Computed values

L12 LuAl₃ was studied in GGA-PBEsol, where its volumetric mass density equals 5.885 g/cm³, its average nearest-neighbor distance equals 2.945 angstrom, its unit-cell parameter a equals 4.164 angstrom and its average distance from the Al site to its 12 nearest neighbors equals 2.945 angstrom. In experiments on it, a = 4.186 Å.